At the PET-OMat-S (machine-learned potential) level, hexagonal HfCrN₂ [No. 187] shows a VRH shear modulus G of 153.5 GPa, a polycrystalline Young's modulus (Hill) of 391.0 GPa, an elastic stiffness constant C11 of 428.1 GPa, an elastic stiffness constant C12 of 161.6 GPa, an elastic stiffness constant C13 of 192.7 GPa and an elastic stiffness constant C33 of 720.1 GPa.
At the PET-OMat-S (machine-learned potential) level, tetragonal Li₁₂WMoN₈ [No. 115] shows a VRH shear modulus G of 72.59 GPa, a polycrystalline Young's modulus (Hill) of 168.2 GPa, an elastic stiffness constant C11 of 182.7 GPa, an elastic stiffness constant C12 of 46.94 GPa, an elastic stiffness constant C13 of 31.59 GPa and an elastic stiffness constant C33 of 156.6 GPa.
According to PBEsol, monoclinic lithium magnesium germanate [No. 12] has a VRH shear modulus G of 71.46 GPa and a polycrystalline Young's modulus (Hill) of 177.1 GPa.
At the LAK level, tetragonal BeTeO₄ [No. 82] shows a VRH shear modulus G of 18.38 GPa, a polycrystalline Young's modulus (Hill) of 44.29 GPa, an elastic stiffness constant C11 of 57.51 GPa, an elastic stiffness constant C12 of -8.50 GPa and an elastic stiffness constant C13 of 21.34 GPa.
At the PET-OMAD-S (machine-learned potential) level, monoclinic In₃Al₃AsSb₅ [No. 6] shows a VRH shear modulus G of 22.69 GPa and a polycrystalline Young's modulus (Hill) of 58.68 GPa.
According to SevenNet-l3i5 (machine-learned potential), monoclinic Mn₃NiF₈ [No. 10] has a VRH shear modulus G of 28.08 GPa, a polycrystalline Young's modulus (Hill) of 76.12 GPa, a Poisson's ratio (Voigt–Reuss–Hill average) of 0.355, an aggregate compressional wave velocity VP of 5.637 km/s, a shear sound speed (polycrystalline) of 2.671 km/s and a Debye temperature ΘD from the average sound velocity of 378.6 K.
At the PET-MAD-S 1.6 (machine-learned potential) level, trigonal B₂AlP₂As [No. 156] shows a VRH shear modulus G of 87.14 GPa, a polycrystalline Young's modulus (Hill) of 207.0 GPa, an elastic stiffness constant C11 of 221.2 GPa, an elastic stiffness constant C12 of 38.78 GPa, an elastic stiffness constant C13 of 46.24 GPa and an elastic stiffness constant C33 of 300.8 GPa.
At the PBE+D3(BJ) level, alpha-quartz silica shows a VRH shear modulus G of 42.50 GPa, a polycrystalline Young's modulus (Hill) of 96.48 GPa, an elastic stiffness constant C11 of 86.04 GPa, an elastic stiffness constant C12 of 18.22 GPa and an elastic stiffness constant C13 of 19.40 GPa. In the lab, SiO2 (P3121) shows a shear modulus of 44.3 GPa (295 K, Voigt-Reuss-Hill average of measured elastic constants), a Young's modulus of 76 GPa (quartz, single crystal, whisker, tensile along whisker axis), a C11 of 86.83 GPa (α-quartz), a C12 of 7.04 GPa (α-quartz, single crystal, constant electric field) and a C13 of 11.9 GPa (experiment quoted from Kushibiki et al.).
According to PET-OMat-S (machine-learned potential), hexagonal RhCo [No. 187] has a VRH shear modulus G of 107.6 GPa, a polycrystalline Young's modulus (Hill) of 257.5 GPa, an elastic stiffness constant C11 of 300.8 GPa, an elastic stiffness constant C12 of 64.36 GPa, an elastic stiffness constant C13 of 57.20 GPa and an elastic stiffness constant C33 of 312.9 GPa.
At the MACE-MPA-0 (machine-learned potential) level, hexagonal HfSiC₂ [No. 186] (remark: doubtful: it relaxed to a cell whose proportions differ from the given one's by over 8%) shows a VRH shear modulus G of 49.80 GPa, a polycrystalline Young's modulus (Hill) of 134.9 GPa, an elastic stiffness constant C11 of 250.6 GPa, an elastic stiffness constant C12 of 161.1 GPa, an elastic stiffness constant C13 of 95.86 GPa and an elastic stiffness constant C33 of 208.0 GPa.
At the PET-OMat-S (machine-learned potential) level, rhombohedral Ni₄GeSi₃ [No. 146] shows a VRH shear modulus G of 34.91 GPa, a polycrystalline Young's modulus (Hill) of 97.74 GPa, an elastic stiffness constant C11 of 230.5 GPa, an elastic stiffness constant C12 of 130.8 GPa, an elastic stiffness constant C13 of 135.9 GPa and an elastic stiffness constant C33 of 201.9 GPa.
According to PBEsol, B20 cobalt monogermanide [No. 198] has a VRH shear modulus G of 88.13 GPa, a polycrystalline Young's modulus (Hill) of 228.6 GPa, an elastic stiffness constant C11 of 290.2 GPa, an elastic stiffness constant C12 of 136.6 GPa and an elastic stiffness constant C44 of 96.62 GPa.
According to PET-MAD-S 1.6 (machine-learned potential), orthorhombic Sn₃SSe₂ [No. 71] has a VRH shear modulus G of 15.75 GPa, a polycrystalline Young's modulus (Hill) of 42.85 GPa, a Poisson's ratio (Voigt–Reuss–Hill average) of 0.361, an aggregate compressional wave velocity VP of 3.561 km/s, a shear sound speed (polycrystalline) of 1.662 km/s and a Debye temperature ΘD from the average sound velocity of 186.8 K.
According to PET-OMat-S (machine-learned potential), La2CoMnO6 [Fm-3m] has a VRH shear modulus G of 80.09 GPa, a polycrystalline Young's modulus (Hill) of 205.7 GPa, an elastic stiffness constant C11 of 256.0 GPa, an elastic stiffness constant C12 of 110.3 GPa and an elastic stiffness constant C44 of 85.35 GPa.
At the PBEsol level, trigonal Zn₆S₅Te [No. 156] shows a VRH shear modulus G of 31.58 GPa, a polycrystalline Young's modulus (Hill) of 82.64 GPa, an elastic stiffness constant C11 of 117.7 GPa, an elastic stiffness constant C12 of 54.70 GPa, an elastic stiffness constant C13 of 41.77 GPa and an elastic stiffness constant C33 of 135.3 GPa.
At the PBEsol level, tetragonal GaAlAs₂ [No. 115] (in the unit cell of GaAlP₂) shows a VRH shear modulus G of 41.45 GPa, a polycrystalline Young's modulus (Hill) of 111.0 GPa, an elastic stiffness constant C11 of 181.5 GPa, an elastic stiffness constant C12 of 67.23 GPa and an elastic stiffness constant C13 of 97.46 GPa.
At the MACE-MPA-0 (machine-learned potential) level, rutile tin dioxide [No. 136] (TiO2 (rutile) type input geometry) shows a VRH shear modulus G of 84.54 GPa, a polycrystalline Young's modulus (Hill) of 218.2 GPa, an elastic stiffness constant C11 of 218.8 GPa, an elastic stiffness constant C12 of 139.3 GPa, an elastic stiffness constant C13 of 130.1 GPa and an elastic stiffness constant C33 of 355.1 GPa. In experiments on SnO2 (P42/mnm), the shear modulus is 98 GPa (polycrystal, 293 K), the Young's modulus is 233 GPa, the C11 is 261.7 GPa (cassiterite (rutile structure), 298 K), the C12 is 177 GPa (single crystal, ultrasonic pulse superposition), the C13 is 155.5 GPa (cassiterite (rutile structure), 298 K) and the C33 is 449 GPa (single crystal, ultrasonic pulse superposition).
According to PET-OMat-S (machine-learned potential), trigonal Cd₅ZnS₃Se₃ [No. 156] has a VRH shear modulus G of 16.57 GPa, a polycrystalline Young's modulus (Hill) of 44.74 GPa, an elastic stiffness constant C11 of 69.82 GPa, an elastic stiffness constant C12 of 39.50 GPa, an elastic stiffness constant C13 of 35.44 GPa and an elastic stiffness constant C33 of 87.57 GPa.
At the PET-OMat-S+D3(BJ) (machine-learned potential) level, monoclinic Ga₅Al₃As₂Sb₆ [No. 6] shows a VRH shear modulus G of 29.62 GPa and a polycrystalline Young's modulus (Hill) of 75.21 GPa.
At the SevenNet-0 (machine-learned potential) level, hexagonal TlScS₂ [No. 194] shows a VRH shear modulus G of 17.21 GPa, a polycrystalline Young's modulus (Hill) of 45.44 GPa, an elastic stiffness constant C11 of 66.30 GPa, an elastic stiffness constant C12 of 25.23 GPa, an elastic stiffness constant C13 of 27.75 GPa and an elastic stiffness constant C33 of 89.40 GPa.
According to PET-OMat-S (machine-learned potential), B2 AuCd has a VRH shear modulus G of 11.10 GPa, a polycrystalline Young's modulus (Hill) of 31.95 GPa, an elastic stiffness constant C11 of 88.17 GPa, an elastic stiffness constant C12 of 86.44 GPa, an elastic stiffness constant C44 of 32.98 GPa and a Poisson's ratio (Voigt–Reuss–Hill average) of 0.439. As measured, AuCd (Pm-3m) has a C11 of 90.3 GPa (bcc, single crystal, ordered), a C12 of 82.9 GPa (bcc, ordered, single crystal) and a C44 of 43.9 GPa (bcc, ordered, single crystal).
At the SevenNet-0 (machine-learned potential) level, orthorhombic ZrVMn [No. 74] shows a VRH shear modulus G of 17.04 GPa and a polycrystalline Young's modulus (Hill) of 49.50 GPa.
According to MACE-MPA-0 (machine-learned potential), trigonal SnSiO₄ [No. 164] has a VRH shear modulus G of 14.28 GPa, a polycrystalline Young's modulus (Hill) of 40.68 GPa, an elastic stiffness constant C11 of 114.9 GPa, an elastic stiffness constant C12 of 62.88 GPa, an elastic stiffness constant C13 of 69.97 GPa and an elastic stiffness constant C33 of 208.4 GPa.
According to PET-OMat-S (machine-learned potential), gallium antimonide has a VRH shear modulus G of 30.08 GPa, a polycrystalline Young's modulus (Hill) of 74.00 GPa, an elastic stiffness constant C11 of 74.12 GPa, an elastic stiffness constant C12 of 31.41 GPa, an elastic stiffness constant C44 of 37.85 GPa and a Poisson's ratio (Voigt–Reuss–Hill average) of 0.230. In the lab, it shows a shear modulus of 35.4 GPa (zincblende, isotropic polycrystal average), a Young's modulus of 76 GPa (sphalerite), a C11 of 88.4 GPa (at 298 K, from ultrasonic wave velocities), a C12 of 40.33 GPa (single crystal, 293 K, ultrasonic), a C44 of 44.8 GPa (single crystal, 298 K, adiabatic) and a Poisson's ratio of 0.31 (zincblende).